RuPd<sub>3</sub>Si<sub>2</sub>Ge<sub>2</sub> in Pm, No. 6
functional: r2SCAN meta-GGA
volume: 15.0 Å³ per atom

ordered In<sub>0.2</sub>Ga<sub>0.8</sub>P in I-4m2, No. 119
functional: r2SCAN meta-GGA
volume: 21.3 Å³ per atom

Ca<sub>3</sub>Pt<sub>2</sub>Au in Cmmm, No. 65
functional: PET-MAD-S 1.6 (machine-learned potential)
volume: 21.6 Å³ per atom

Ga6PSb3As2 in C2
functional: DFT (PBEsol)
volume: 25.0 Å³ per atom

In<sub>2</sub>Ga<sub>2</sub>Al<sub>2</sub>P<sub>3</sub>N<sub>3</sub> in Pmm2, No. 25
functional: r2SCAN meta-GGA
volume: 16.7 Å³ per atom

Na<sub>2</sub>Pb<sub>2</sub>S<sub>3</sub> in C2/m, No. 12
functional: MACE-MPA-0 (machine-learned potential)
volume: 29.3 Å³ per atom

MgZnPbMnO6 in R3
functional: PBEsol+U
volume: 10.9 Å³ per atom

Ta5VN10 in Amm2
functional: DFT (PBEsol)
volume: 12.3 Å³ per atom

LiSbF6 in R-3
functional: r2SCAN meta-GGA
remark: doubtful
volume: 12.7 Å³ per atom

ordered K<sub>2.5</sub>Li<sub>0.5</sub>As in R-3m, No. 166
functional: r2SCAN meta-GGA
volume: 32.3 Å³ per atom

ordered Al<sub>0.25</sub>Ga<sub>0.75</sub>Te<sub>0.75</sub>Se<sub>0.25</sub> in Cm, No. 8
functional: PET-OMat-S+D3(BJ) (machine-learned potential)
volume: 28.5 Å³ per atom

RhCo8 in I4/mmm
functional: DFT (PBEsol)
volume: 10.9 Å³ per atom

BaCuBi in I4<sub>1</sub>md, No. 109
functional: DFT (PBEsol)
volume: 29.5 Å³ per atom
observed: BaCuBi (P63/mmc): volume 30.43 Å³/atom (diffraction)

TaV<sub>3</sub>Ir<sub>2</sub>Co<sub>4</sub> in Amm2, No. 38
functional: DFT (PBEsol)
volume: 12.4 Å³ per atom

Hf<sub>5</sub>C<sub>4</sub>N in Immm, No. 71
functional: r2SCAN meta-GGA
volume: 12.3 Å³ per atom

BiSe<sub>2</sub>Cl<sub>4</sub> in P-1, No. 2
functional: rev-vdW-DF2
volume: 29.8 Å³ per atom

MnV<sub>3</sub>Cr<sub>3</sub>Ru in Pmmm, No. 47
functional: SevenNet-l3i5 (machine-learned potential)
volume: 12.7 Å³ per atom

Zr8Ni2AlGa in P422
functional: N12
volume: 19.2 Å³ per atom

Ca<sub>8</sub>Bi<sub>3</sub>AsO<sub>2</sub> in Amm2, No. 38
functional: r2SCAN meta-GGA
volume: 25.8 Å³ per atom

Mg<sub>6</sub>In<sub>2</sub>N in Fm-3m, No. 225
functional: r2SCAN meta-GGA
volume: 19.2 Å³ per atom

Ba3SiO5 in P-43m
functional: HSE06 hybrid DFT
volume: 18.3 Å³ per atom
observed: Ba3SiO5 (I4/mcm): volume 16.62 Å³/atom (diffraction)

CaLi<sub>4</sub>AsP in P2/m, No. 10
functional: DFT (PBEsol)
volume: 17.1 Å³ per atom

AgLuTe2 in P-3m1
functional: r2SCAN meta-GGA
volume: 28.1 Å³ per atom

CsKCd2P2 in C2/m
functional: DFT (PBEsol)
volume: 29.4 Å³ per atom